Simulation summary

formula	space group	case	method	remark	result	experiment
rhombohedral Bi	-	(11-20)-oriented surface, 4.6 Å slab	PET-OMat-S (machine-learned potential)	-	γ_surf 0.26 J/m²	Bi (phase not stated): mean surface energy = 0.55 J/m² (523 K, approximate value)
Ge2 Hf1 Ti1	P2₁/m	(010)-oriented surface, 11.4 Å slab	revPBE	-	work function φ 3.57 eV	-
LiInO2	I41/amd	Zn substituting for Li, 1 in 8	r²SCAN	-	calculated largest Eg near the Fermi energy 2.144 eV; calculated ε(lowest unoccupied) − ε(highest occupied) 0.000 eV	LiInO2 (I41/amd): optical gap = 4.0 eV (from a Tauc plot, at an unstated temperature, by diffuse reflectance, on a powder)
Ge1 N8 Si2 Zr3	Pm	-	LDA	doubtful: it includes the strain energy of another functional's geometry	formation enthalpy -1.24 eV/atom	-
Bi2 Ge1 Te4	R3m	-	vdW-DF-cx	doubtful: it includes the strain energy of another functional's geometry	formation enthalpy -0.18 eV/atom	Bi2 Ge1 Te4 (R-3m): formation enthalpy = -149.8 kJ/mol, or -0.2218 eV/atom (powder, 298 K, EMF of concentration cells)
Cu3TaSeS3	R3m	-	PET-OMat-S (machine-learned potential)	-	S-wave velocity of the polycrystalline material 2.117 km/s; ΘD (elastic) 250.9 K	-
B1 ScN	-	(001)-oriented surface, 9.0 Å slab	GGA-PBE	-	IP 3.52 eV	-
rock-salt SrTe	Fm-3m	(110)-oriented surface, 4.7 Å slab	GGA-PBEsol	-	calculated energy band gap 2.31 eV	bulk SrTe (Fm-3m): smallest direct gap = 3.6 eV (optical spectroscopy)
defect chalcopyrite HgGa2Te4	I-4	Cd substituting for Ga (site 1 of 2), 1 in 10	PET-MAD-S 1.6 (machine-learned potential)	-	substitution energy E_sub 0.38 eV	-
Ba2 Bi1 Sb2	Immm	(001)-oriented surface, 15.0 Å slab	GGA-PBEsol	-	γ_surf 0.71 J/m²	-
L12 MnNi3	Pm-3m	(111) surface, 8.1 Å film	GGA-PBEsol	-	work function φ 4.95 eV	-
Al1 Ga1 N2	Cm	silicon dopant on an aluminum site (Si_{Al}) (site 2 of 3), site fraction 1/9	GGA-PBEsol	-	substitution energy E_sub 2.37 eV	-